When tetragonal BaCuSn3 (I4mm) (-1% biaxial strain in the (100) plane) is calculated with MACE-MPA-0 (machine-learned potential) (remark: without LO-TO splitting), the ω_max(Γ) is 170 cm⁻¹.
We ran r2SCAN meta-GGA on CuPtAg4 (C2/m) and found that its formation enthalpy is 0.03 eV atom⁻¹.
We ran OFR2 on MgZrRu4 (F-43m) (+1% biaxial strain in the (001) plane) and found that its cell volume per atom is 15.9 Å3/atom.
We ran DFT (PBEsol) on rhombohedral SrCu2Zn (R-3m) and found that its elastic tensor component C13 is 20.00 GPa, its elastic tensor component C33 is 82.59 GPa, its elastic tensor component C44 is 13.23 GPa, its directionally averaged bare plasma frequency is 6.113 eV, its intraband plasma energy for polarisation parallel to the basal plane is 6.950 eV and its intraband plasma energy for polarisation parallel to the c axis is 3.938 eV.
We ran HSE06 hybrid DFT on orthorhombic HfGa3 (Fmmm) and found that its mean density of states in a window of roughly ±0.4 eV centred on E_F is 0.221 states/eV per atom.
We ran r2SCAN meta-GGA on tetragonal WRu4Al3 (P4/mmm) and found that its intrinsic resistivity at 300 K is 9.1 micro-ohm cm.
When monoclinic RuHCl6 (C2/m) (at 2 GPa) is calculated with HSE06 hybrid DFT, the calculated band gap is 1.35 eV.
We ran optPBE-vdW on orthorhombic BaN6 (Fddd) and found that its reciprocal of the direction-averaged inverse hole effective mass is 5.417 m_e, its arithmetic mean of the Voigt and Reuss shear moduli is 11.31 GPa, its Young's modulus (Voigt–Reuss–Hill average) is 30.43 GPa, its isotropic Poisson ratio (VRH) is 0.346 and its polycrystalline longitudinal sound velocity is 3.989 km/s.
We ran DFT (PBEsol) on cubic BaSrAgBi (F-43m) (+4.5% biaxial strain in the (111) plane) and found that its frequency of the lowest Γ-point optical mode (negative values denote imaginary frequencies) is 35.47 cm⁻¹.
We ran PET-OMAD-S (machine-learned potential) on hcp Li (P63/mmc) and found that its elastic tensor component C44 is 4.72 GPa, its Γ-point frequency of the computational cell's topmost phonon branch is 326.1 cm⁻¹, its isotropic Poisson ratio (VRH) is 0.344, its polycrystalline longitudinal sound velocity is 5.755 km/s, its speed of sound (shear waves, polycrystal) is 2.809 km/s and its Debye temperature derived from elastic moduli is 344.6 K. As measured, it has a Debye temperature of 355 K (hcp, calorimetric). As measured, Li (Im-3m) has a longitudinal speed of sound of 5.27 km/s (polycrystal, 295 K, ultrasonic pulse-echo) and a transverse speed of sound of 2.29 km/s (polycrystal, 295 K, ultrasonic pulse-echo). As measured, Li (cubic, Im-3m) has a Poisson's ratio of 0.3734 (298 K).
When monoclinic Sc6Sb2PS3 (C2/m) is calculated with rev-vdW-DF2, the mean density of states in a window of roughly ±0.4 eV centred on E_F is 0.442 states/eV per atom.
We ran r2SCAN meta-GGA on tetragonal BAl4As5 (I-4) and found that its effective mass of electrons is 0.33 m_e.
We ran r2SCAN+rVV10 on monoclinic TaGaSeCl4 (C2) and found that its frequency of the lowest Γ-point optical mode (negative values denote imaginary frequencies) is -26.19 cm⁻¹.
We ran DD-r2SCANH on monoclinic AsN (C2/m) and found that its calculated band gap is 2.62 eV.
When tetragonal ordered W0.5Mo0.5Rh (P4/mmm) is calculated with r2SCAN meta-GGA, the mean density of states in a window of roughly ±0.2 eV centred on E_F is 0.458 states/eV per atom, the ⟨v_F⟩ is 7.390 10⁵ m/s, the directionally averaged bare plasma frequency is 7.235 eV, the intraband plasma energy for polarisation parallel to the basal plane is 7.538 eV, the intraband plasma energy for polarisation parallel to the c axis is 6.586 eV and the mean ρ_0 × λ over crystal directions is 7.641 10⁻¹⁶ Ω m².
When monoclinic Ag2Cu3Al2 (C2/m) (-3% uniaxial strain along [001]) is calculated with HSE12, the mean density of states in a window of roughly ±0.2 eV centred on E_F is 0.235 states/eV per atom, the elastic strain energy is 3.199 meV per atom and the σ (uniaxial, tension positive) is -1.144 GPa.
We ran r2SCAN meta-GGA on orthorhombic Nb2PdSi2 (Immm) and found that its cell volume per atom is 15.2 Å3/atom.
When rhombohedral Pb6SnSe7 (R-3m) is calculated with DFT (PBEsol) (remark: without LO-TO splitting), the ω_max(Γ) is 153 cm⁻¹.
When rhombohedral InAl2BSb4 (R3m) is calculated with DFT (PBEsol), the formation enthalpy is 0.18 eV atom⁻¹.
We ran HSE06 hybrid DFT on tetragonal CeTeCl (P4/nmm) and found that its net magnetization is 0.33 Bohr magnetons per atom.
When monoclinic TiMoNbC3 (C2) is calculated with DFT (PBEsol) (remark: doubtful: it relaxed to a cell whose proportions differ from the given one's by over 8%), the cell volume per atom is 10.3 Å3/atom.
We ran r2SCAN meta-GGA on orthorhombic SrCdCu4O6 (Pmm2) (+2.4% biaxial strain in the (001) plane) (remark: without LO-TO splitting) and found that its ω_max(Γ) is 605 cm⁻¹.
When hexagonal Nb4ZnGaC2 (P-6m2) is calculated with r2SCAN meta-GGA, the intrinsic resistivity at 300 K is 42.1 micro-ohm cm.
We ran GW (G0W0 from PBE) on HBr phase III (at 1.5 GPa) and found that its calculated band gap is 7.05 eV.
We ran PBEsol0 on monoclinic La2CrMoO8 (C2) (+1% uniaxial strain along [001]) and found that its largest local magnetic moment (spin contribution) is 1.854 μB.
We ran r2SCAN meta-GGA on Zr5Sn (Cmmm) (remark: doubtful: the average over energy may be far from the value at the Fermi level itself, and can even change the other way) and found that its mean density of states in a window of roughly ±0.2 eV centred on E_F is 0.996 states/eV per atom.
When tetragonal Cs2MoOF5 (I4mm) (-3.6% biaxial strain in the (001) plane, other dimensions held) is calculated with r2SCAN meta-GGA, the net magnetization is 0.11 Bohr magnetons per atom.
When tetragonal Mg2AgInTe4 (I-42m) is calculated with r2SCAN meta-GGA, the calculated band gap is 1.64 eV.
When tetragonal MgBeGe2P4 (I-4) (-1.2% biaxial strain in the (001) plane) is calculated with r2SCAN meta-GGA, the a is 5.362 Å, the lattice constant c is 10.83 Å, the D_calc is 3.226 g cm⁻³, the average nearest-neighbor distance is 2.268 Å, the minimum distance from Ge to its nearest neighbors is 2.323 Å and the distance from Ge to its farthest first-shell neighbor is 2.345 Å.
When cubic MoV (Pm-3m) is calculated with r2SCAN meta-GGA, the D_calc is 8.538 g cm⁻³, the average nearest-neighbor distance is 2.647 Å, the a is 3.057 Å and the ⟨d⟩ from the V site to its 8 NNs is 2.647 Å.
When tetragonal MgZrBi (P4/nmm) is calculated with DFT (PBEsol), the mean density of states in a window of roughly ±0.4 eV centred on E_F is 0.415 states/eV per atom.
When cubic Sr4Cd (Pm-3m) is calculated with WC, the mean density of states in a window of roughly ±0.2 eV centred on E_F is 0.967 states/eV per atom, the arithmetic mean of the Voigt and Reuss shear moduli is 4.55 GPa, the elastic tensor component C44 is 3.29 GPa and the speed of sound (shear waves, polycrystal) is 1.170 km/s.